Calculated properties

Calculations on anatase HfO<sub>2</sub> ((001) biaxial strain, ε = -1%) with r²SCAN yield a lowest optical phonon at the zone centre (negative if imaginary) of 122.1 cm⁻¹.

With PET-OMat-S (machine-learned potential), we obtain for ordered AlP<sub>0.5</sub>As<sub>0.5</sub> [P-4m2] (remark: without LO-TO splitting) a highest zone-center phonon frequency of 404 cm⁻¹.

With PBEsol, we obtain for InGaNSb [R3m] (-1% biaxial strain in the (0001) plane) a volume of 21.1 Å³ per atom.

With PET-OMat-S (machine-learned potential), we obtain for CuNiF<sub>4</sub> [Cmmm] (-3% uniaxial deformation along [100]) (remark: doubtful: it relaxed to a cell whose proportions differ from the given one's by over 8%) an energy relative to the unstrained cell of 5.047 meV/atom and a uniaxial stress, positive in tension of -4.757 GPa.

Calculations on WNbSe<sub>3</sub>Te [P3m1] ((0001) biaxial strain, ε = +3%) with rev-vdW-DF2 yield a density of states within about 0.2 eV of the Fermi level of 0.523 states/eV per atom, an energy relative to the unstrained cell of 21.24 meV/atom and a mean in-plane stress, positive in tension of 5.005 GPa.

With PBEsol, we obtain for CrB4 [Immm] (remark: without LO-TO splitting) a highest zone-center phonon frequency of 962 cm⁻¹.

Calculations on 3C-SiC with r²SCAN yield a volume of 10.4 Å³ per atom. In the lab, SiC (F-43m) shows a volume of 10.35 Å³/atom (diffraction).

Calculations on delta-MoN [P6<sub>3</sub>mc] with SCAN yield a density of states within about 0.4 eV of the Fermi level of 0.360 states/eV per atom.

Calculations on MoTeSe [P3m1] with WC yield a theoretical band gap of 0.00 eV.

Calculations on W4Mo [R-3m] (+1% biaxial strain in the (0001) plane) with PET-OMAD-S (machine-learned potential) yield a lowest optical phonon at the zone centre (negative if imaginary) of 152.6 cm⁻¹.

With PBEsol, we obtain for Co<sub>2</sub>Pd<sub>3</sub>Si<sub>10</sub> [I4/mmm] a volume of 14.3 Å³ per atom.

Calculations on LaLuO<sub>3</sub> [P3m1] ((0001) biaxial strain, ε = +0.8%) with MACE-MPA-0 (machine-learned potential) yield a lowest optical phonon at the zone centre (negative if imaginary) of 81.11 cm⁻¹.

Calculations on ordered Sn<sub>0.5</sub>Si<sub>0.5</sub>O<sub>2</sub> [Cmmm] with PBEsol yield a volume of 10.0 Å³ per atom.

Calculations on NbSnSe<sub>2</sub>Te<sub>2</sub> [P-6m2] (under 3 GPa pressure) with MS2 yield a theoretical band gap of 0.00 eV.

Calculations on BaLaBi [I4/mmm] with MACE-MPA-0 (machine-learned potential) yield a bulk modulus of 26 GPa.

Calculations on Sn4S2SeTe [Pmmm] (on the lattice of Cd4S2SeTe) with PBEsol yield a theoretical band gap of 0.00 eV.

Calculations on ZrCo<sub>6</sub>Ge<sub>6</sub> [P6/mmm] ((0001) biaxial strain, ε = -1.5%) with LDA yield a density of states within about 0.4 eV of the Fermi level of 0.719 states/eV per atom, an energy relative to the unstrained cell of 7.075 meV/atom and a mean in-plane stress, positive in tension of -6.203 GPa.

With PET-OMat-S+D3(BJ) (machine-learned potential), we obtain for CsHgBr<sub>3</sub> [P6<sub>3</sub>mc] a volume of 35.5 Å³ per atom. Experiment gives CsHgBr3 (P32) a volume of 37.04 Å³/atom (296 K, diffraction).

Calculations on Li<sub>8</sub>HfO<sub>6</sub> [R-3] (+1.6% biaxial strain in (0001), no Poisson relaxation) with PBEsol yield a mean distance to the nearest neighbour of 1.951 Å, a shortest distance from O to its first shell of neighbours of 1.906 Å and a longest distance from O to its first shell of neighbours of 2.440 Å.

With PBEsol, we obtain for Cs2PdI6 [I4/mmm, no. 139] ((001) biaxial strain, ε∥ = +1%, ε⊥ = 0) (remark: doubtful: the gap is so narrow that the bands may be inverted) a mean electron effective mass of 0.15 electron masses.

With LDA, we obtain for NbN [P63mc] a density of states within about 0.2 eV of the Fermi level of 0.295 states/eV per atom and a mean Fermi velocity of 3.346 10⁵ m/s.

With LDA, we obtain for beta-Li<sub>3</sub>PO<sub>4</sub> (remark: doubtful: it includes the strain energy of another functional's geometry) a formation energy of -2.64 eV per atom. When it is measured, the formation enthalpy is -2096 kJ/mol (powder, 298.15 K, evaluated thermochemical data).

Calculations on a 2D sheet of SnVS<sub>2</sub>Se<sub>2</sub> with LDA yield a net magnetic moment of 0.00 μB per atom.

Calculations on Ce<sub>3</sub>ZrO<sub>8</sub> [C2/c] ((010) biaxial strain, ε = +1.2%) with r2SCAN0 yield a theoretical band gap of 4.52 eV.

With HSE06@PBE, we obtain for AlBN<sub>2</sub> [Cm] ((100) biaxial strain, ε = -1.6%) a theoretical band gap of 4.51 eV.

With revPBE+D3(BJ), we obtain for GaPSe<sub>4</sub> [I-4] ((001) biaxial strain, ε = -2.4%) (remark: doubtful: it relaxed to a cell whose proportions differ from the given one's by over 8%) a volume of 23.8 Å³ per atom.

Calculations on zinc-blende ZnS [F-43m] with PBE yield a static dielectric constant of 9.4. Measurements on it find a static permittivity of 8.3 (sphalerite, mineral).

With PBE, we obtain for Co<sub>2</sub>Al<sub>13</sub>Sn [Amm2] a density of states within about 0.4 eV of the Fermi level of 0.524 states/eV per atom.

With PET-MAD-S 1.6 (machine-learned potential), we obtain for WC-type VN a bulk modulus of 298 GPa. When VN (B1, Fm-3m) is measured, the bulk modulus is 268 GPa (film on MgO substrate).

Calculations on CuZnO<sub>2</sub> [P3m1] with LDA (remark: doubtful: it includes the strain energy of another functional's geometry) yield a formation energy of -1.17 eV per atom.

With PET-MAD-S 1.6 (machine-learned potential), we obtain for SrCdF4 [P4/mmm] a volume of 14.5 Å³ per atom.

With SevenNet-0 (machine-learned potential), we obtain for Fe<sub>3</sub>PtSeTe<sub>3</sub> [P3m1] a volume of 18.8 Å³ per atom.